First-principles data

crystal	space group	case	theory	remark	result	experimental value
niobium gold selenide NbAuSe<sub>2</sub>	P6<sub>3</sub>/mmc	(11-20) facet, 8.5 Å film	GGA-PBEsol	-	work function Φ 4.5 eV	-
Zn<sub>3</sub>Mg<sub>3</sub>S<sub>5</sub>Se (010) surface	Cm	17.7 Å film	HSE	-	average nearest-neighbour interatomic distance 2.359 angstrom; distance between the top and bottom atomic planes of the slab 16.12 angstrom; shortest interatomic distance 2.252 angstrom	-
intermetallic MnPt<sub>4</sub>CoNi<sub>3</sub>	Imm2	-	SevenNet-0 (machine-learned potential)	-	transverse sound velocity v<sub>t</sub> of the polycrystalline aggregate 1.925 km/s; Debye temperature (elastic) 272.9 K	-
ordered Zr<sub>0.5</sub>Ti<sub>0.5</sub>B<sub>2</sub>	P6/mmm	Nb<sub>Ti</sub>, 25% Nb	r2SCAN+D3(BJ)-ATM	-	density of electronic states g(E) within roughly 0.4 eV on either side of the Fermi level 0.153 states/eV per atom	-
BaNiCu2	R-3m	-	PET-OMat-S (machine-learned potential)	-	average volume per atom 21 Å^3/atom	-
potassium silver vanadium selenide K<sub>2</sub>AgVSe<sub>4</sub>	Fddd	-	HSE	doubtful: a label or description may not fit the structure that was computed	unit-cell parameter a 13.58 angstrom; unit cell dimension b 6.035 angstrom; lattice constant c 13.50 angstrom	a = 5.972, b = 13.302, c = 23.099 Å (diffraction, on the paper's own axes)
MnGeSe<sub>4</sub>	P2/m	-	HSE	-	magnetic moment 0.5 μ_B/atom	-
Cs2TiF6	Fm-3m	-	r²SCAN	-	enthalpy of formation -3.5 eV/atom	-